Computed values

At the r2SCAN meta-GGA level, molybdenum monoarsenide (#187) (uniaxial strain ε = -1% along [0001]) shows a density of electronic states g(E) within roughly 0.2 eV on either side of the Fermi level of 0.447 states/eV per atom, a Fermi-surface average of v_F of 5.463 10⁵ m/s, a free-carrier plasma energy averaged over all directions of 4.921 eV, a Drude plasma frequency for light polarized in the basal plane of 4.670 eV, a Drude plasma frequency for light polarized along c of 5.388 eV and a direction-averaged resistivity scaling figure of merit (ρ_0λ) of 12.71 10⁻¹⁶ Ω m².
At the DFT (PBEsol) level, SrAl2GaSi (I4mm) shows a density of electronic states g(E) within roughly 0.2 eV on either side of the Fermi level of 0.462 states/eV per atom.
According to WC, Zr₂InAl (#119) has a density of electronic states g(E) within roughly 0.2 eV on either side of the Fermi level of 0.597 states/eV per atom and a Fermi-surface average of v_F of 3.193 10⁵ m/s.
According to PBEsol+SOC, TiNbGe (#25) has a density of electronic states g(E) within roughly 0.2 eV on either side of the Fermi level of 0.567 states/eV per atom.
At the SCAN level, SrLaAg2As2 (P-3m1) shows a density of electronic states g(E) within roughly 0.2 eV on either side of the Fermi level of 0.360 states/eV per atom.
According to r2SCAN meta-GGA, Al₅Si (#189) has a density of electronic states g(E) within roughly 0.2 eV on either side of the Fermi level of 0.417 states/eV per atom, a free-carrier plasma energy averaged over all directions of 11.56 eV, a Drude plasma frequency for light polarized in the basal plane of 11.48 eV, a direction-averaged resistivity scaling figure of merit (ρ_0λ) of 5.581 10⁻¹⁶ Ω m² and a basal-plane resistivity scaling figure of merit (ρ_0λ) of 5.694 10⁻¹⁶ Ω m².
At the BEEF-vdW level, RhPtNiAl₃ (#156) ((0001) plane strained biaxially by -4.5%) shows a density of electronic states g(E) within roughly 0.2 eV on either side of the Fermi level of 0.511 states/eV per atom, a ΔE vs. the undeformed cell of 61.57 meV/atom and a mean in-plane stress σ_∥ (positive = tensile) of -15.93 GPa.
At the TPSS level, PtNiAl₂ (#123) shows a density of electronic states g(E) within roughly 0.2 eV on either side of the Fermi level of 0.366 states/eV per atom and a Fermi-surface average of v_F of 7.316 10⁵ m/s.
At the WC level, Ru₅Ni (#187) shows a density of electronic states g(E) within roughly 0.2 eV on either side of the Fermi level of 0.980 states/eV per atom.
At the SCAN+rVV10 level, Si₅Ge₃Sn₂ (#160) (under an applied pressure of 4 GPa) shows a density of electronic states g(E) within roughly 0.2 eV on either side of the Fermi level of 0.074 states/eV per atom.
At the vdW-DF3-opt2 level, Au4ZnGe2 (P4/mmm) (on the lattice of Rh4ZnGe2) shows a density of electronic states g(E) within roughly 0.2 eV on either side of the Fermi level of 0.268 states/eV per atom.
At the MS0 level, YRh₄CuGa₂ (#123) shows a density of electronic states g(E) within roughly 0.2 eV on either side of the Fermi level of 0.418 states/eV per atom.
At the HSE06 hybrid DFT level, BAl₃PSb₃ (#160) shows a density of electronic states g(E) within roughly 0.2 eV on either side of the Fermi level of 0.060 states/eV per atom.
At the DFT (PBEsol) level, PdAlSb (#216) shows a density of electronic states g(E) within roughly 0.2 eV on either side of the Fermi level of 0.278 states/eV per atom and a Fermi-surface average of v_F of 8.383 10⁵ m/s.
According to HSE12s, Ti₂Ag (#139) (uniaxial strain ε = -1% along [001]) has a density of electronic states g(E) within roughly 0.2 eV on either side of the Fermi level of 0.380 states/eV per atom, a Fermi-surface average of v_F of 5.144 10⁵ m/s, a ΔE vs. the undeformed cell of 0.353 meV/atom and a uniaxial normal stress (compression negative) of -0.504 GPa.
According to MGGAC, SbAlNP (#17) (in the unit cell of GaAlNP) has a density of electronic states g(E) within roughly 0.2 eV on either side of the Fermi level of 0.132 states/eV per atom.
According to DFT (PBEsol), Mg₃Sc₄Zr (#123) has a density of electronic states g(E) within roughly 0.2 eV on either side of the Fermi level of 1.208 states/eV per atom, a G_H of 29.11 GPa, a Young's modulus E in the Hill approximation of 74.17 GPa, a stiffness matrix element C11 of 99.45 GPa, a stiffness matrix element C12 of 18.67 GPa and a stiffness matrix element C13 of 48.10 GPa.
At the HSE06 hybrid DFT level, Ti₂HfSn (#63) shows a density of electronic states g(E) within roughly 0.2 eV on either side of the Fermi level of 0.360 states/eV per atom.
According to HSE06 hybrid DFT, LaNiAl (#129) has a density of electronic states g(E) within roughly 0.2 eV on either side of the Fermi level of 0.454 states/eV per atom.
At the r2SCAN meta-GGA level, Rh (P63/mmc) (+1% biaxial strain in the (0001) plane) shows a density of electronic states g(E) within roughly 0.2 eV on either side of the Fermi level of 1.483 states/eV per atom, a Fermi-surface average of v_F of 4.152 10⁵ m/s, a free-carrier plasma energy averaged over all directions of 8.082 eV, a Drude plasma frequency for light polarized in the basal plane of 8.006 eV, a Drude plasma frequency for light polarized along c of 8.234 eV and a direction-averaged resistivity scaling figure of merit (ρ_0λ) of 4.045 10⁻¹⁶ Ω m². As measured, Rh (Fm-3m) has a product of resistivity and mean free path of 4.5 10⁻¹⁶ Ω m² (film, by Fuchs' model, Fuchs-Sondheimer fit of resistivity against thickness). As measured, unstrained Rh (Fm-3m) has a plasma energy of 4.16 eV (from infrared Drude fit, optical) and a plasma energy of 5.19 eV (from infrared Drude fit, optical).
At the HISS level, Au₂Cu (#139) shows a density of electronic states g(E) within roughly 0.2 eV on either side of the Fermi level of 0.183 states/eV per atom and a Fermi-surface average of v_F of 14.77 10⁵ m/s.
At the optB88-vdW level, SrRh₂SiAs (#107) shows a density of electronic states g(E) within roughly 0.2 eV on either side of the Fermi level of 0.625 states/eV per atom.
At the vdW-DF-cx level, dhcp palladium (#194) (uniaxial strain ε = -1.6% along [112̄0]) shows a density of electronic states g(E) within roughly 0.2 eV on either side of the Fermi level of 2.112 states/eV per atom, a Fermi-surface average of v_F of 2.438 10⁵ m/s, a ΔE vs. the undeformed cell of 1.865 meV/atom and a uniaxial normal stress (compression negative) of -2.823 GPa.
At the r2SCAN meta-GGA level, Ba2CrTeO6 (Fm-3m) shows a density of electronic states g(E) within roughly 0.2 eV on either side of the Fermi level of 0.116 states/eV per atom and a largest atomic spin magnetic moment of 2.865 μ_B.
According to PBEsol+SOC, MgTiAuZn (F-43m) (on the lattice of MgZrAuZn) has a density of electronic states g(E) within roughly 0.2 eV on either side of the Fermi level of 0.565 states/eV per atom and a Fermi-surface average of v_F of 3.712 10⁵ m/s.
According to r2SCAN meta-GGA, Nb₅Cu (#65) has a density of electronic states g(E) within roughly 0.2 eV on either side of the Fermi level of 1.028 states/eV per atom.
According to DFT (PBEsol), W2IrRu (I4/mmm) (on the lattice of W2IrCo) has a density of electronic states g(E) within roughly 0.2 eV on either side of the Fermi level of 0.707 states/eV per atom and a Fermi-surface average of v_F of 6.679 10⁵ m/s.
At the OFR2 level, CuPd2In (Fm-3m) shows a density of electronic states g(E) within roughly 0.2 eV on either side of the Fermi level of 0.401 states/eV per atom and a Fermi-surface average of v_F of 8.143 10⁵ m/s.
According to AM05, Sr₂LuWO₆ (#12) (shear strain of +2.25% between the [100] and [010] directions) has a density of electronic states g(E) within roughly 0.2 eV on either side of the Fermi level of 0.333 states/eV per atom.
At the AM05 level, NbRu₃ (#139) shows a density of electronic states g(E) within roughly 0.2 eV on either side of the Fermi level of 1.076 states/eV per atom and a Fermi-surface average of v_F of 4.398 10⁵ m/s.
According to HSE06 hybrid DFT, Ti₅Zr (#189) has a density of electronic states g(E) within roughly 0.2 eV on either side of the Fermi level of 0.640 states/eV per atom.
According to vdW-DF3-opt1, PbGe₇ (#146) has a density of electronic states g(E) within roughly 0.2 eV on either side of the Fermi level of 0.286 states/eV per atom.